Computed values

| compound | space group | case | method | remark | result | lab value |
|---|---|---|---|---|---|---|
| SnSi5C6 | Cm, monoclinic | - | PET-OMAD-S (machine-learned potential) | - | volume per atom 11.2 Å³/atom | - |
| Heusler ZrCu2Al | Fm-3m, cubic | - | PET-OMat-S (machine-learned potential) | - | enthalpy of formation -0.36 eV/atom | - |
| SrInAs | P3m1, trigonal | - | HSE06@PBE | - | calculated band-gap energy 0.58 eV | - |
| rutile GeO2 | P42/mnm | at 6 GPa | MACE-MPA-0 (machine-learned potential) | - | volume per atom 9.5 Å³/atom | GeO2 (P42/mnm) at ambient pressure: volume 9.26 Å³/atom (diffraction) |
| SnSeTe | P3m1, trigonal | - | rSCAN | - | density of electronic states g(E) within roughly 0.2 eV on either side of the Fermi level 0.454 states/eV per atom; average Fermi velocity 6.783 10⁵ m/s | - |
| rock-salt NaCl | Fm-3m | - | DFT (PBEsol) | - | εs 6.0 | static permittivity 5.9 (halite, at 1 MHz) |
| ZnSn5O6 | P4mm, tetragonal | - | vdW-DF-C09 | - | volume per atom 17.0 Å³/atom | - |
| Ag3In | Cm | - | DFT-LDA | - | density of electronic states g(E) within roughly 0.4 eV on either side of the Fermi level 0.288 states/eV per atom | - |
| WPb2 | P6_222, hexagonal | - | DFT (PBE) | - | density of electronic states g(E) within roughly 0.2 eV on either side of the Fermi level 0.718 states/eV per atom | - |
| cubic AlBiO3 | - | - | r2SCAN meta-GGA | - | Voigt-Reuss-Hill Poisson ratio ν_VRH 0.244; speed of sound (longitudinal, polycrystalline) 6.572 km s⁻¹; speed of sound (shear waves, polycrystal) 3.825 km s⁻¹; Debye characteristic temperature from elastic data 575.0 K | - |
| RuSi2 | Fm-3m | on the lattice of CoSi2 | PET-MAD-S 1.6 (machine-learned potential) | without LO-TO splitting | maximum zone-center phonon frequency (no LO-TO splitting) 402 cm-1 | - |
| W4VN5 | I4/m, tetragonal | at 4.5 GPa | BLYP | doubtful | magnetic moment 0.22 Bohr magnetons per atom | - |
| BaNbAsO6 | P312, trigonal | - | GW (G0W0@PBE) | - | calculated minimum direct band gap 3.743 eV | - |
| SnGeO4 | I-4, tetragonal | on the lattice of SnSiO4 | HSE06@PBE | - | calculated band-gap energy 4.40 eV | - |
| Sc4SeTe5 | R-3m, rhombohedral | - | optB88-vdW | - | volume per atom 29.2 Å³/atom | - |
| ZrSiC2 | Cm, monoclinic | at 6 GPa | r2SCAN meta-GGA | - | direction-averaged hole mass mh (harmonic mean) 1.657 m_0 | - |
| LaScO3 | P3m1, trigonal | - | HSE06 hybrid DFT | - | calculated minimum direct band gap 5.213 eV | LaScO3 (Pnma): band gap 6.0 eV (onset of optical conductivity) |
| L10 NiFe | P4/mmm, tetragonal | - | DFT-LDA | - | magnetic moment 1.62 Bohr magnetons per atom | Fe0.5Ni0.5 (alloy, Fm-3m): saturation moment per atom 1.69 μB (experimental value quoted from Swartzendruber et al.) |
| rock-salt NaBr | Fm-3m, cubic | - | DFT (PBEsol) | - | electron effective mass m* 0.31 m_0 | - |
| Ag3Zn3Ge2 | Pmm2, orthorhombic | - | DFT (PBEsol) | - | density of electronic states g(E) within roughly 0.2 eV on either side of the Fermi level 0.330 states/eV per atom | - |
| WMoS2Te2 | P3m1 | - | PBE+D3(BJ) | - | a-axis lattice constant 3.318 angstrom; lattice parameter c 12.79 angstrom; ρ 8.157 g/cm3; average nearest-neighbor distance 2.519 angstrom | - |
| low quartz (SiO2) | - | - | r2SCAN meta-GGA | - | calculated minimum direct band gap 6.875 eV | SiO2 (P42/mnm): optical gap 8.75 eV (single crystal, 290 K, optical absorption threshold) |
| CsK3Hg4Sb4 | P2/m, monoclinic | +3% uniaxial strain along [100] | DFT (PBE) | doubtful | E(ε) − E(0) 3.490 meV/atom | - |
| Au2ClBr | P4/mmm | - | DFT (PBEsol) | - | average Fermi velocity 2.548 10⁵ m/s | - |